Simulation summary

ordered BaSi1.5Ge0.5 (Imm2, No. 44) was studied in PET-OMat-S (machine-learned potential), where its volume equals 27 Å³/atom.
Within rVV10, CrNbS4 (P-6m2, No. 187) (ε_biax = +1.2% in the (0001) plane) (remark: doubtful) is found to have a volume of 19 Å³/atom.
Hf3VCN3 (I4mm, No. 107) was studied in GGA-PBEsol (remark: doubtful), where its volume equals 11 Å³/atom.
AuSe3 (P4/mmm, No. 123) was studied in PBE+D3(BJ), where its volume equals 22 Å³/atom.
Within r2SCAN meta-GGA, CdSnO3 (cadmium metastannate) (R32, No. 155) (ε_biax = -3% in the (0001) plane) is found to have a volume of 13 Å³/atom.
Within GGA-PBEsol, Al (aluminium) (Fm-3m, No. 225) (+1% strain applied along the [111] axis) is found to have a volume of 16 Å³/atom. In experiments on unstrained Al (Fm-3m), the volume is 16.41 Å³/atom (diffraction).
low cristobalite (silicon(IV) oxide) was studied in rigid-ion Morse (force field), where its volume equals 13 Å³/atom. When it is measured, the volume is 14.27 Å³/atom (296 K, diffraction).
Within GGA-PBEsol, ScPb2NbO6 (Pmm2, No. 25) (ε_biax = -2% in the (010) plane) is found to have a volume of 13 Å³/atom.
Within GGA-PBE, TaTiCN (P4/mmm) is found to have a volume of 10 Å³/atom.
Within MACE-MPA-0 (machine-learned potential), Ba3N (P63/mcm, No. 193) is found to have a volume of 46 Å³/atom.
CoPSe3 (R-3, No. 148) (under 4 GPa pressure) was studied in rev-vdW-DF2, where its volume equals 18 Å³/atom.
Within rev-vdW-DF2, MnP-type FeAs (Pnma) is found to have a volume of 13 Å³/atom. When FeAs (Pnma) is measured, the volume is 13.81 Å³/atom (diffraction).
Within PET-OMat-S+D3(BJ) (machine-learned potential), HfGe2TiO8 (Pmm2) is found to have a volume of 11 Å³/atom.
Within MACE-MPA-0+D3(BJ) (machine-learned potential), Al2AsSb (R3m) (+1.6% biaxial strain in the (10-10) plane) is found to have a volume of 26 Å³/atom.
rock-salt ZnS (Fm-3m) was studied in PET-OMat-S (machine-learned potential), where its volume equals 17 Å³/atom. When ZnS (16-layer polytype, P63mc) is measured, the volume is 19.78 Å³/atom (diffraction).
Within PET-OMat-S (machine-learned potential), rocksalt caesium hydride (Fm-3m, No. 225) is found to have a volume of 33 Å³/atom. Experimentally, it has a volume of 32.40 Å³/atom (diffraction).